Computed values

crystal & symmetry & case & theory & result & measured \\
\hline
B3 Cu1 S3 Se1(100) surface & C2/m & - & DFT (r2SCAN) & γ$_{surf}$ 0.53 J/m² & - \\
AgNiAuO$_4$ & P2/m & - & hybrid DFT (HSE06) & calculated E$_g$ 0.99 eV & - \\
TlCl$_3$ & Fddd & temperature: 300 & Boltzmann equation in r²SCAN & average κ$_L$ at 300 K (BTE, r2SCAN) 0.69 W/m·K; smallest principal value of the lattice thermal conductivity tensor at 300 K from the Boltzmann transport equation with r²SCAN 0.46 W/m·K; κ$_L$ anisotropy (max/min) at 300 K from the r²SCAN phonon BTE 1.88; mean relative phonon linewidth at 300 K (r2SCAN) 6.4 %; off-diagonal share of κ$_{lat}$ at 300 K with the r2SCAN meta-GGA 29 % & - \\
Ti2MoC2N & P63/mmc & (10-12) surface & DFT (r2SCAN) & γ$_{surf}$ 2.34 J/m² & - \\
Y$_2$Fe$_3$Co & R$\bar{3}$m & - & DFT (r2SCAN) & V/N 16.4 Å³/atom & - \\
SrHf(BO$_3$)$_2$ & R$\bar{3}$ & - & G0W0 with spin-orbit coupling & calculated E$_g$ 8.17 eV & - \\
SrAuIn4 & Cmcm & (112) surface & DFT (r2SCAN) & work function 3.82 eV & - \\
LuMn3B2 & P6/mmm & - & DFT (r2SCAN) & enthalpy of formation -0.35 eV/atom & - \\
Ga$_2$GeTe$_4$ & I4 & - & r²SCAN+rVV10 & modulus of rigidity (G) 18 GPa; Young's modulus of elasticity 44 GPa & - \\
D0a TiCu$_3$ & - & - & r²SCAN, from the Fermi surface & average plasma frequency 3.75 eV & - \\
TiMnFeSi & F$\bar{4}$3m & - & DFT (r2SCAN) & crystallographic density D$_x$ 6.72 g/cm3; energy above the lowest-energy combination of other phases 101 meV atom⁻¹; atomization energy per atom 4.72 eV/atom; density of states at the Fermi energy 0.73 per eV per atom & - \\
PtSc$_6$N$_4$ & I4/mmm & - & DFT (r2SCAN) & crystallographic density D$_x$ 5.78 g/cm3; energy above the lowest-energy combination of other phases 49 meV atom⁻¹; atomization energy per atom 6.28 eV/atom; density of states at the Fermi energy 0.25 per eV per atom & - \\
LiGe$_2$Br$_5$ & Cm & - & r²SCAN+rVV10 & enthalpy of formation -0.82 eV/atom & - \\
SrHfO$_3$ & R$\bar{3}$c & - & DFT (r2SCAN) & calculated minimum direct band gap 4.72 eV & SrHfO3 (Pnma): band gap = 6.1 eV (film, spectroscopic ellipsometry) \\
La3TiBi5 & P63/mcm & - & DFT (r2SCAN) & enthalpy of formation -0.94 eV/atom & - \\
CsSc$_4$SbS$_4$ & P$\bar{6}$m2 & - & DFT (r2SCAN) & modulus of rigidity (G) 43 GPa; Young's modulus of elasticity 107 GPa & - \\
Co$_4$Ni$_3$Cu & P$\bar{6}$m2 & - & DFT (r2SCAN) & magnetization M 1.19 μB per atom & - \\
KNaLaAg(BO$_3$)$_2$ & P2$_1$/c & - & hybrid DFT (HSE06) & calculated E$_g$ 4.41 eV & - \\
NaLi$_2$Zr$_3$Se$_4$S$_2$ & Fddd & - & DFT (r2SCAN) & V/N 19.6 Å³/atom & - \\
CsPrCuTe3 & Cmcm & (011) surface & r²SCAN+rVV10 & work function 5.20 eV & - \\
TlFeS2 & C2/m & - & DFT (r2SCAN) & magnetization M 0.00 μB per atom & - \\
ScHfOs$_2$ & Fm$\bar{3}$m & - & DFT (r2SCAN) & crystallographic density D$_x$ 15.02 g/cm3; atomization energy per atom 7.27 eV/atom; density of states at the Fermi energy 0.583 per eV per atom & - \\
Cu$_4$ZnTa$_3$O$_{12}$ & R3 & - & r²SCAN+U & magnetization M 0.00 μB per atom & - \\
NiPdO$_3$ & C2/m & - & r²SCAN+DMFT at 600 K with no U on the anions & photon energy at which an insulator's DMFT absorption coefficient reaches 5 μm⁻¹ 1.5 eV; DMFT solar absorptance of a 200 nm film 68 %; absorption coefficient at a wavelength of 633 nm from dynamical mean-field theory 15.2 per μm; 633 nm optical reflectivity within DMFT 32 % & - \\
Rb$_4$K$_4$Pt & I4/m & - & r²SCAN, from the optical spectrum & Drude plasma frequency 2.64 eV & - \\
YPd$_2$B$_2$C & I4/mmm & - & DFT (r2SCAN) & modulus of rigidity (G) 66 GPa; Young's modulus of elasticity 176 GPa & - \\
Fe$_2$Se$_3$S & Pm & - & hybrid DFT (HSE06) & calculated E$_g$ 1.59 eV & - \\
SrPbCu$_4$O$_4$ & P$\bar{1}$ & - & r²SCAN+U & calculated minimum direct band gap 2.25 eV; calculated band gap in the presence of spin-orbit coupling 1.78 eV & - \\
ZnSi2PN5 & P21 & - & Boltzmann equation in r²SCAN & off-diagonal share of the lattice thermal conductivity at 300 K from r2SCAN Boltzmann transport 1.35 %; κ$_L$ anisotropy (max/min) at 300 K from the r²SCAN phonon BTE 1.47; smallest principal value of the lattice thermal conductivity tensor at 300 K from the Boltzmann transport equation with r²SCAN 14.07 W/m·K; average frequency-normalised phonon linewidth at 300 K (Boltzmann transport, r2SCAN) 0.87 %; average κ$_L$ at 300 K (BTE, r2SCAN) 17.87 W/m·K; mean phonon thermal conductivity κ$_{ph}$ at 300 K and 20 nm grain size calculated with the r2SCAN functional 4 W/m·K & - \\
MnGe$_3$O$_8$(110) surface & Immm & - & DFT (r2SCAN) & γ$_{surf}$ 1.25 J/m² & - \\
sphalerite ZnSe & - & temperature: 300 & Boltzmann equation in r²SCAN & orientationally averaged κ$_{lat}$ at 300 K from r2SCAN 19.7 W/m·K; smallest principal value of the lattice thermal conductivity tensor at 300 K from the Boltzmann transport equation with r²SCAN 19.69 W/m·K; κ$_L$ anisotropy (max/min) at 300 K from the r²SCAN phonon BTE 1.00; average frequency-normalised phonon linewidth at 300 K (Boltzmann transport, r2SCAN) 0.96 %; off-diagonal share of the lattice thermal conductivity at 300 K from r2SCAN Boltzmann transport 0.89 % & thermal conductivity = 18 W/(m K) (cubic, single crystal) \\
VMnFe$_2$ & Fm$\bar{3}$m & - & DFT (r2SCAN) & V/N 12.3 Å³/atom & - \\